{"formula": "KVSe2 (potassium vanadium selenide)", "sg": "P63/mmc, #194", "xc": "PBEsol", "mean atomic volume [Å³/atom]": 20.7}
{"formula": "PtAgF4 (platinum silver fluoride)", "sg": "C2/m, #12", "xc": "AM05", "DOS within ~0.2 eV of EF [states/eV per atom]": 0.849}
{"formula": "Y2OsPt3Si4 (yttrium osmium platinum silicide)", "sg": "P-4m2, #115", "case": "biaxially strained by +1.2% in the (001) plane", "xc": "PBEsol", "mean atomic volume [Å³/atom]": 16.9}
{"formula": "intermetallic Mn2Co3Pt4Ni3", "sg": "P2/m, #10", "case": "biaxially strained by +3% in the (001) plane", "xc": "r2SCAN", "net magnetic moment μ [μB/atom]": 1.43}
{"formula": "carbon diselenide", "sg": "Pna21, #33", "xc": "rVV10", "enthalpy of formation [eV atom⁻¹]": 0.68}
{"formula": "Pt4S3SeTe4", "sg": "P3m1, #156", "xc": "r2SCAN+rVV10", "density [g cm⁻³]": 9.107, "avg. NN distance rNN [Å]": 2.598, "unit cell dimension a [Å]": 3.670, "unit cell dimension c [Å]": 22.91, "avg. NN distance at the Pt site (6 neighbors) [Å]": 2.601}
{"formula": "Na2SnSeTe", "sg": "P21/m, #11", "xc": "HSE06", "theoretical direct band gap [eV]": 1.577, "median optical excitation energy [eV]": 3.757}
{"formula": "Mo5Ge3 (molybdenum germanide)", "sg": "I4/mcm, #140", "case": "uniaxially strained by +1.5% along [001]", "experiment": "unstrained Mo5Ge3 (I4/mcm): band gap 0 eV (metallic, no gap)", "xc": "r2SCAN+SOC", "theoretical band gap [eV]": 0.00}
{"formula": "Sc3InAlN5 (scandium indium aluminum nitride)", "sg": "R3m, #160", "case": "at 2 GPa", "xc": "PBEsol", "harmonic mean of the directional hole effective masses [m0]": 0.630}
{"formula": "rock-salt LuBi", "sg": "Fm-3m", "case": "-1% uniaxial strain along [001]", "experiment": "unstrained LuBi (Fm-3m): band gap 0 eV (metallic, no gap)", "xc": "rev-vdW-DF2", "theoretical band gap [eV]": 0.00}
{"formula": "intermetallic PtCu5Al4", "sg": "P3m1, #156", "case": "biaxially strained by -3.6% in the (0001) plane", "xc": "PBEsol", "strain energy Es [meV/atom]": 33.62, "direction-averaged in-plane stress σip (positive for tension) [GPa]": -12.23}
{"formula": "Ba2ZnGa", "sg": "Imm2", "xc": "PET-OMat-S (machine-learned potential)", "compression modulus [GPa]": 23}
{"formula": "C10Br22", "sg": "P-1, #2", "case": "biaxially strained by -1.6% in the (100) plane", "xc": "r2SCAN", "DOS within ~0.4 eV of EF [states/eV per atom]": 0.162}
{"formula": "C4H5N3O2", "sg": "P1", "xc": "PBEsol+D3(BJ)", "harmonic mean of the directional hole effective masses [m0]": 1.615}
{"formula": "CrPt2", "sg": "Cm", "xc": "r2SCAN", "theoretical band gap [eV]": 0.00}
{"formula": "NbW2Ge2Si4", "sg": "Fmm2, #42", "case": "uniaxially strained by -0.75% along [010]", "xc": "MS-PBEl", "DOS within ~0.2 eV of EF [states/eV per atom]": 0.280}
{"formula": "Ti7MnB8 (titanium manganese boride)", "sg": "Cm, #8", "xc": "PET-OMat-S (machine-learned potential)", "lowest zone-center optical phonon frequency (negative if imaginary) [1/cm]": 196.6}
{"formula": "LuInCl2Br4", "sg": "C2", "xc": "B1WC", "theoretical direct band gap [eV]": 4.067}
{"formula": "SrLaAgSe3 (strontium lanthanum silver selenide)", "sg": "C2/m, #12", "case": "biaxially strained by +1.5% in the (010) plane", "xc": "HSE06", "theoretical band gap [eV]": 1.73}
{"formula": "intermetallic Mn4Co5", "sg": "I4/mmm, #139", "case": "uniaxially strained by +1.2% along [100]", "xc": "r2SCAN", "DOS within ~0.2 eV of EF [states/eV per atom]": 0.424, "DOS spin polarization near EF [%]": -23.05, "maximum site-projected spin moment [Bohr magnetons]": 3.516, "strain energy Es [meV/atom]": 0.755, "σ_uniaxial (tensile > 0) [GPa]": 1.605}
{"formula": "Pb2SnCd2Se5 (lead tin cadmium selenide)", "sg": "I4mm, #107", "xc": "N12", "enthalpy of formation [eV atom⁻¹]": -0.39}
{"formula": "Ag2BaNb2O7 (silver barium niobium oxide)", "sg": "I4/mmm, #139", "xc": "evGW0@PBEsol", "theoretical direct band gap [eV]": 2.514}
{"formula": "AgSnAs (silver tin arsenide)", "sg": "C2, #5", "xc": "PBEsol", "enthalpy of formation [eV atom⁻¹]": 0.09}
{"formula": "intermetallic TiAg", "sg": "P4/mmm, #123", "experiment": "volume 17.17 Å³/atom (diffraction)", "xc": "PBEsol", "mean atomic volume [Å³/atom]": 16.3}
{"formula": "Ti2FeN (titanium iron nitride)", "sg": "P63/mmc, #194", "case": "using the Hf2FeN cell parameters", "xc": "PBEsol+SOC", "net magnetic moment μ [μB/atom]": 0.31}
{"formula": "IrSi4O10", "sg": "P4/ncc, #130", "xc": "r2SCAN+rVV10", "net magnetic moment μ [μB/atom]": 0.20}
{"formula": "SiS2", "sg": "C2/c", "xc": "PBEsol", "theoretical direct band gap [eV]": 1.808}
{"formula": "Zr3VIn2C2 (zirconium vanadium indium carbide)", "sg": "P3m1, #156", "xc": "HSE06", "lowest zone-center optical phonon frequency (negative if imaginary) [1/cm]": 65.97}
{"formula": "1T-palladium ditelluride", "case": "biaxially strained by -3% in the (10-10) plane", "xc": "LDA", "DOS within ~0.2 eV of EF [states/eV per atom]": 0.475, "average Fermi velocity [10⁵ m/s]": 6.660, "direction-averaged in-plane stress σip (positive for tension) [GPa]": -3.390}
{"formula": "NbPt3S3Se5", "sg": "P3m1, #156", "case": "uniaxially strained by +1.5% along [0001]", "xc": "r2SCAN+D3(BJ)", "DOS within ~0.4 eV of EF [states/eV per atom]": 0.292, "strain energy Es [meV/atom]": 0.323, "σ_uniaxial (tensile > 0) [GPa]": 0.357}
{"formula": "TiRh", "sg": "P4/mmm", "case": "+1.5% uniaxial strain along [001]", "experiment": "unstrained TiRh (phase not stated): band gap 0 eV (a metal, no gap)", "xc": "HSE06", "theoretical band gap [eV]": 0.00}
{"formula": "Cu2ZnPbS4 (copper zinc lead sulfide)", "sg": "Ama2, #40", "xc": "SCAN+rVV10", "DOS within ~0.4 eV of EF [states/eV per atom]": 0.367}